Al₄GaInN₆ (space group Cm, No. 8) (+0.8% biaxial strain in the (100) plane) was studied in vdW-DF-cx, where its calculated bandgap equals 2.56 eV.

Within DFT-PBE, ZrCaNP (space group R3m, No. 160) is found to have a formation energy per atom of -1.27 eV per atom.

ordered Sn₀.₂₅Ge₀.₇₅ (space group P4̄m2, No. 115) was studied in DFT-PBE, where its DOS near E_F (about ±0.2 eV) equals 0.067 states/eV per atom.

infinite-layer SrCuO2 (space group P4/mmm) was studied in DFT-PBE, where its bulk modulus K equals 110 GPa.

Within MACE-MPA-0 (machine-learned potential), Be₂LiSiGe (space group P4/nmm, No. 129) (-1% biaxial strain in the (001) plane) is found to have an energy difference ΔE with respect to the unstrained lattice of 1.048 meV per atom and an average in-plane stress (tensile positive) of -1.192 GPa.

Within GFN1-xTB (tight binding), zinc-blende InP (space group F-43m) is found to have a V/N of 26.7 Å³ per atom. In the lab, it shows a volume of 25.27 Å³/atom (diffraction).

Within r²SCAN+rVV10, AlSb2PTe5 (space group P-3m1) (P-3m1 order with 0% unlike pairs) (remark: doubtful: it includes the strain energy of another functional's geometry) is found to have an energy difference ΔE with respect to the P3m1 ordered configuration of -0.101 meV per atom.

ordered Sn₀.₅Ge₀.₅Te (space group Pmn2₁, No. 31) was studied in r²SCAN+rVV10, where its V/N equals 30.3 Å³ per atom.

Na4MgTe2Cl2 (space group I4/mmm) (-2.25% uniaxial strain along [110]) was studied in DFT-r2SCAN, where its calculated minimum direct band gap equals 1.724 eV.

Within SevenNet-l3i5 (machine-learned potential), ordered Na₀.₅Li₀.₅Se (space group P6₃/mmc, No. 194) (remark: without LO-TO splitting) is found to have a highest phonon wavenumber at q = 0 (without LO–TO splitting) of 270 cm^-1.

Zr₂N₂S (space group P6₃/mmc, No. 194) (at 4.5 GPa) was studied in DFT-PBEsol, where its relative volume change equals -2.444 %.

Within PET-OMAD-S (machine-learned potential), InAlPSb (space group R3m) is found to have a V/N of 26.8 Å³ per atom.